First-principles data

InGa₄AlP₆ (space group R3), biaxial ε_∥ = +2%, (0001) plane
functional: GW (G₀W₀@PBEsol)
calculated energy band gap: 1.69 eV

W₂CO (space group P6̄m2), constrained to the Nb₂CO lattice
functional: DFT-r2SCAN
calculated energy band gap: 0.00 eV

antifluorite magnesium methanide, under uniaxial strain of -3.6% in the [001] direction, other dimensions fixed
functional: r2SCAN+D4
calculated energy band gap: 0.93 eV

GeCTe₄ (space group Cc)
functional: r2SCANh
calculated energy band gap: 0.91 eV

AlAsO4 (space group I-4), on the lattice of AlPO4
functional: PBE0@PBE
calculated energy band gap: 7.07 eV

ferroelectric orthorhombic zirconium(IV) oxide, biaxial ε_∥ = +2%, (100) plane
functional: mBJ
calculated energy band gap: 4.72 eV
expt.: unstrained ZrO2 (P21/c): band gap = 5.5 eV

GeHf₂N₄ (space group P2₁/m)
functional: HSE06@PBE
calculated energy band gap: 2.80 eV

KSrHfBiO₆ (space group F4̄3m), constrained to the KSrTiBiO₆ lattice
functional: DFT-PBE
calculated energy band gap: 1.93 eV